Computed values

NaCl-type mercuric sulfide
functional: DFT-LDA
V/N: 20.1 Å3/atom
lab value: HgS (F-43m): volume = 25.05 Å³/atom (diffraction)

IrCuN4 (space group Cmmm)
functional: vdW-DF
V/N: 11.0 Å3/atom

ScPd (space group No. 65)
functional: SCAN
V/N: 17.6 Å3/atom
lab value: ScPd (Pm-3m): volume = 17.69 Å³/atom (diffraction)

InGa4N5 (space group No. 8), at a pressure of 1.5 GPa
functional: GFN1-xTB (tight binding)
V/N: 13.4 Å3/atom

NaLi2AcP2 (space group No. 164)
functional: mBEEF
V/N: 19.8 Å3/atom

SrPbCl6 (space group R-3)
functional: GGA-PBEsol
V/N: 31.7 Å3/atom

WRe4Al (space group F-43m)
functional: GGA-PBEsol
V/N: 15.6 Å3/atom

Pd7Au2 (space group No. 162)
functional: DFT-LDA
V/N: 14.7 Å3/atom

LiGe2As3 (space group No. 44)
functional: r2SCAN+SOC
V/N: 23.0 Å3/atom

4H hexagonal elemental silver
functional: revTPSS
V/N: 16.7 Å3/atom
lab value: volume = 18.04 Å³/atom (diffraction)

Sn5SiN8 (space group No. 166)
functional: r²SCAN
V/N: 12.4 Å3/atom

ZnS (zinc sulphide) (space group No. 156), at a pressure of 2 GPa
functional: r²SCAN
V/N: 19.1 Å3/atom
lab value: ZnS (P63mc) at ambient pressure: volume = 19.81 Å³/atom (diffraction)

C2N2Te3 (space group Pnma)
functional: rVV10
V/N: 25.5 Å3/atom

Fe2Al3 (space group No. 164)
functional: r²SCAN
remark: not the ground state; doubtful
V/N: 14.7 Å3/atom

BiS (bismuth monosulfide) (space group No. 12), at a pressure of 3 GPa
functional: rev-vdW-DF2
V/N: 23.8 Å3/atom

In3PAs2 (space group P-3m1)
functional: vdW-DF
V/N: 24.8 Å3/atom

W2Ni (space group No. 140)
functional: PET-OMat-S (machine-learned potential)
V/N: 14.3 Å3/atom

La2CoSn (space group No. 62)
functional: GGA-PBEsol
V/N: 26.7 Å3/atom

V2GaC MAX phase
functional: DFT-LDA
V/N: 11.3 Å3/atom

NbPt3 (space group Pmmn), -1% biaxial strain in the (001) plane
functional: GGA-PBEsol
V/N: 15.2 Å3/atom
lab value: unstrained NbPt3 (P21/m): volume = 15.35 Å³/atom (diffraction)

Sr2MgGeN (space group P21/m)
functional: vdW-DF2
V/N: 26.3 Å3/atom

Ti2Si (space group No. 140)
functional: DFT-LDA
V/N: 14.7 Å3/atom

KLi2LaBi2 (space group No. 164)
functional: PET-OMAD-S (machine-learned potential)
V/N: 30.2 Å3/atom

CoPdNi4 (space group No. 12), +1.5% [100] uniaxial strain
functional: r²SCAN
V/N: 11.5 Å3/atom

C14H4S12 (space group P-1), at 2 GPa
functional: r2SCAN+rVV10
V/N: 13.6 Å3/atom
lab value: C14H4S12 (P-1) at ambient pressure: volume = 15.67 Å³/atom (292 K, diffraction)

Si2PN3 (space group P21)
functional: GGA-PBEsol
V/N: 10.7 Å3/atom

Mg2SnHg2Se5 (space group No. 160)
functional: MACE-MPA-0 (machine-learned potential)
V/N: 23.8 Å3/atom

TaW2SnS8 (space group No. 156)
functional: r2SCAN+D3(BJ)
V/N: 19.3 Å3/atom

Mg3HfAu4 (space group No. 123)
functional: HSE
V/N: 18.2 Å3/atom

GaFe (space group No. 221)
functional: LAK
remark: doubtful: it relaxed to a cell whose proportions differ from the given one's by over 8%
V/N: 13.9 Å3/atom
lab value: GaFe (R-3m): volume = 13.33 Å³/atom (diffraction)

LuAgO2 (space group P63/mmc)
functional: r²SCAN
V/N: 15.7 Å3/atom

C8H6N2O2Te4 (space group No. 2), under biaxial strain of -2% in the (010) plane
functional: HSE06+D3(BJ)
V/N: 13.5 Å3/atom